r2SCAN predicts that InAsSe (Pnma) has a r2SCAN high-frequency relative permittivity of 9.49.

r2SCAN gives BaGeP₂O₈ (P3̄) a r2SCAN high-frequency relative permittivity of 2.92.

Experimentally, Tb (P63/mmc) has a density of 8.27 g/cm³ (298 K, X-ray density). r²SCAN+D4 predicts that hcp terbium metal (no spin) has a mass density of 8.17 g/cc and a density of states at the Fermi energy of 1.705 per eV per atom.

r2SCAN predicts that Sc3AlO6 (Ia-3) has a V/N of 11.1 Å³ per atom.

r²SCAN+rVV10 gives SnLiBr₃ (R3c) a net spin moment of 0.00 μ_B/atom.

Experimentally, CsCu3O2 (P-3m1) has a volume of 21.65 Å³/atom (diffraction). r2SCAN gives CsCu3O2 (P-3m1) a V/N of 21.0 Å³ per atom.

r²SCAN+U predicts that a neutral vacancy on the oxygen sublattice in monoclinic MoMnSr₂O₆ (O-rich) has an E_form of 4.16 eV.

r2SCAN predicts that Co₄Fe₃Ge (P4/nmm) has a net spin moment of 1.96 μ_B/atom.

RPBE gives a (101̄2)-oriented surface of Co₃Fe₂Si (P3̄m1) (slab: large) a RPBE ΔE_ads(*O) of -0.409 eV.

DD-r²SCANH with spin-orbit coupling gives beta-NaFeO2-type LGSe a lowest direct band-to-band transition energy minus band gap in DD-r2SCANH of 0.00 eV.

r2SCAN predicts that RuInBa₂O₆ (P3̄m1) has a mass density of 6.77 g/cc, an E_hull (compound itself excluded from the hull) of 29 meV per atom and an energy of cohesion of 5.17 eV per atom.

r2SCAN predicts that Cd₂HgS₃ (Cc) has a shear elastic modulus of 16 GPa and an E-modulus of 45 GPa.

r2SCAN predicts that the (012) surface of Cu2HgGeTe2S2 (Fmm2) has a surface energy σ of 0.33 J m⁻².

r2SCAN predicts that a (3 1 0)-oriented surface of GaPtZr₄ (I422) has a surface energy σ of 1.89 J m⁻².

Experimentally, AlGa2N3 (alloy, P63mc) has a band gap of 4.09 eV (film, photoluminescence peak). HSE06 gives AlGa₂N₃ (Imm2) a calculated minimum direct energy gap of 3.77 eV and a bandgap calculated with spin–orbit coupling (SOC) of 3.76 eV.

As measured, SnTiO3 (R-3) has a band gap of 1.82 eV (powder, diffuse reflectance). HSE06 predicts that ilmenite SnTiO₃ has a calculated minimum direct energy gap of 2.35 eV and a bandgap calculated with spin–orbit coupling (SOC) of 1.88 eV.

r2SCAN predicts that PbRh₂Pr (Pmma) (remark: 4f moments left out) has a net spin moment of 0.00 μ_B/atom.

r²SCAN, against HSE06's band edges gives a germanium dopant on a phosphorus site in GaZnPS (R3m) an acceptor ionisation energy (EA − EV) of 0.70 eV and an ionisation energy of the defect's deepest level with respect to the closer band edge of 0.70 eV.

r2SCAN gives a (1 0 2)-oriented surface of In₂GeS (I4̄2d) a molecular CH₄ adsorption energy (DFT, r2SCAN) of -0.12 eV.

r2SCAN predicts that a (1 1 1)-oriented surface of Al₄YCa (F4̄3m) has a surface energy σ of 1.07 J m⁻².

r2SCAN predicts that a (1 0 2)-oriented surface of Pd₂GdSi₂ (I4/mmm) has a surface energy σ of 1.49 J m⁻².

r2SCAN predicts that Pt₄RbSi₄ (I4/m) has a net spin moment of 0.00 μ_B/atom.

r2SCAN gives a (1 0 2̄)-oriented surface of Cd₁₁Hg₁₂SrO₂₄ (C2/m) (remark: perhaps lowered by a distortion) a surface energy σ of 0.45 J m⁻².

r2SCAN gives CdBa₂Br₆ (P2₁/c) a bulk modulus of 21 GPa.